Computed values

| Compound | Space group | System | Theory | Remark | Result | lab value |
|---|---|---|---|---|---|---|
| GaAgMn | P6_3/mmc | on the lattice of MnCuGa | PET-OMat-S (machine-learned potential) | without LO-TO splitting | top zone-centre optical mode 294 1/cm | - |
| BaSbAs | Amm2 | at 3 GPa | DFT (PBEsol) | doubtful | DOS near EF (about ±0.2 eV) 0.299 states/eV per atom | - |
| Au4Cr | C2/m | - | r2SCAN meta-GGA | - | magnetization M 0.0 Bohr magnetons per atom | - |
| Zn4Si | I-42m | - | r2SCAN+D3(BJ) | - | cell volume per atom 16 Å³ per atom | - |
| TiMo3S6Te2 | P3m1 | -1.5% biaxial strain in the (0001) plane | rVV10 | without LO-TO splitting | top zone-centre optical mode 422 1/cm | - |
| Cu2Mg2Sr3As4 | P-3m1 | - | DFT (PBEsol) | - | Debye temperature derived from elastic moduli 339.0 K | - |
| Y2SrO4 | Pnma | - | HSE06 hybrid DFT | - | cell volume per atom 15 Å³ per atom | volume = 14.58 Å³/atom (diffraction) |
| SrO2 | C2/c | - | r2SCAN meta-GGA | - | bulk modulus B 70 GPa | - |
| NiAs-type BaO | P63/mmc | - | rigid-ion Morse (force field) | - | lowest optical phonon frequency at Γ (imaginary shown as negative) 85.12 1/cm | - |
| CoGa2 | P4/mmm | -1% biaxial strain in the (110) plane | DFT (PBEsol) | - | cell volume per atom 14 Å³ per atom | - |
| Mg4Pt3AuGa2 | C2 | - | HSE12s | - | cell volume per atom 18 Å³ per atom | - |
| Rh3FeMn2Zr6 | Cmmm | - | DFT (PBEsol) | doubtful: it relaxed to a cell whose proportions differ from the given one's by over 8% | formation energy -0.5 eV atom⁻¹ | - |
| TiHfO4 | I4_1md | - | DFT (PBEsol) | without LO-TO splitting | top zone-centre optical mode 798 1/cm | - |
| K2TlAsCl6 | R3 | - | AK13 | - | average electronic part of the relative permittivity 2.975; orientationally averaged refractive index in the long-wavelength limit 1.725 | - |
| ScY2Si6 | P6/mmm | - | DFT (PBEsol) | doubtful | DOS near EF (about ±0.2 eV) 0.592 states/eV per atom | - |
| AuCs2As | Cmcm | -1.5% biaxial strain in the (001) plane | r2SCAN meta-GGA | - | cell volume per atom 36 Å³ per atom | - |